Computed values

* zinc-blende GaP in F-43m, -1.2% biaxial strain in the (001) plane: GGA-PBE orientationally averaged electronic relative permittivity ε_r,∞ 10.53, n_avg (long-wavelength limit, mean over directions) 3.244; vs expt.: unstrained GaP (F-43m): refractive index 3.2 (298 K); unstrained GaP (cubic, F-43m): electronic permittivity 9.1
* K4ZnP2 in R-3m, rhombohedral, +4.5% isotropic strain within the (0001) plane: r²SCAN (remark: doubtful) orientationally averaged electronic relative permittivity ε_r,∞ 4.282
* ScYAl2N4 in P4/mmm, tetragonal: r²SCAN (remark: doubtful) orientationally averaged electronic relative permittivity ε_r,∞ 7.542, n_avg (long-wavelength limit, mean over directions) 2.746
* KBr in F-43m, cubic: GGA-PBEsol orientationally averaged electronic relative permittivity ε_r,∞ 2.089, n_avg (long-wavelength limit, mean over directions) 1.445, extraordinary minus ordinary refractive index 0.000; vs expt.: KBr (NaCl type, Fm-3m): electronic permittivity 2.3 (infrared reflectivity oscillator fit); KBr (cubic, Fm-3m): refractive index 1.559 (at 589 nm, 298 K)
* Li4PbSe2I2 in P4/mmm, tetragonal, uniaxially strained by +2.4% along [100]: GGA-PBE (remark: doubtful) orientationally averaged electronic relative permittivity ε_r,∞ 5.656, n_avg (long-wavelength limit, mean over directions) 2.378
* In2GaP3 in Cm, monoclinic: GGA-PBE (remark: doubtful) orientationally averaged electronic relative permittivity ε_r,∞ 10.97, n_avg (long-wavelength limit, mean over directions) 3.312
* Al3AsSb2 in I-4m2, tetragonal: GGA-PBEsol (remark: doubtful) orientationally averaged electronic relative permittivity ε_r,∞ 11.63, n_avg (long-wavelength limit, mean over directions) 3.410
* B2 TlBr: GGA-PBEsol orientationally averaged electronic relative permittivity ε_r,∞ 6.653, n_avg (long-wavelength limit, mean over directions) 2.579, extraordinary minus ordinary refractive index 0.000; vs expt.: electronic permittivity 5.4 (from n squared), refractive index 2.35 (at 750 nm)